Simulation summary

[AM05] orthorhombic FePtNi2 (Pmmm), biaxial ε_∥ = +1.2%, (001) plane: net magnetization = 1.09 μB per atom
[PBEsol] VNbP2 (P3m1), at 6 GPa (remark: doubtful): Fermi-surface average of v_F = 2.605 10⁵ m/s
[PBEsol] IrCo3GeSi3 (R3), at 3 GPa: unit-cell parameter a = 6.351 Å, unit-cell edge length c = 7.886 Å, ρ_calc = 9.511 g/cm^3, average nearest-neighbor distance = 2.339 Å, shortest center-to-vertex distance in the Si coordination polyhedron = 2.327 Å, longest Si–neighbour distance in the first coordination sphere = 2.919 Å
[SevenNet-0 (machine-learned potential)] B2 MnZn (Pm-3m) (remark: not the ground state): atomic volume = 13.6 Å³/atom [measured: volume 14.47 Å³/atom (diffraction)]
[PBEsol] Hf4SnSe10, sheet (remark: doubtful: the gap is so narrow that the bands may be inverted): directional harmonic mean hole mass ⟨1/m_h*⟩⁻¹ = 0.223 m_0
[PW91] hcp In (P63/mmc), initial structure: hcp: D(E) averaged from about 0.2 eV below to about 0.2 eV above E_F = 0.469 states/eV per atom
[MACE-MPA-0+D3(BJ) (machine-learned potential)] cubic Si3N4: ΔE relative to P63/m = 89.68 meV atom⁻¹
[PBE] orthorhombic Ag2Au2TeSe (Amm2): atomic volume = 26.2 Å³/atom
[PBEsol] MnIrB2P2 (P1), at 2 GPa (remark: doubtful: the cells may differ in a second way, such as a distortion that only some of them made, so their differences needn't come from the stated change): atomic volume = 11.2 Å³/atom
[PET-OMat-S+D3(BJ) (machine-learned potential)] InGa3N4 (P3m1): atomic volume = 12.5 Å³/atom
[PBE] IrCuAl2 (Cmme), +2.4% biaxial strain in the (010) plane, other dimensions held: D(E) averaged from about 0.2 eV below to about 0.2 eV above E_F = 0.091 states/eV per atom
[PBEsol] ferberite (FeWO4) (P2/c), spins antiparallel between neighbouring (001) planes: theoretical bandgap energy = 0.00 eV
[PBE] tetragonal CsInHf2O6 (P4/mmm), 9 GPa (remark: doubtful): directional harmonic mean hole mass ⟨1/m_h*⟩⁻¹ = 2.171 m_0
[PBEsol] trigonal MgZn5O6 (P3m1), biaxial ε_∥ = +2%, (0001) plane: theoretical smallest direct gap = 0.789 eV
[SevenNet-l3i5 (machine-learned potential)] Zn2SnSiO6 (R3): lowest zone-center optical phonon frequency (negative if imaginary) = 93.63 cm-1
[PET-OMat-S (machine-learned potential)] trigonal InGaAlSb3 (P3m1) (remark: without LO-TO splitting): maximum zone-center phonon frequency (no LO-TO splitting) = 302 cm-1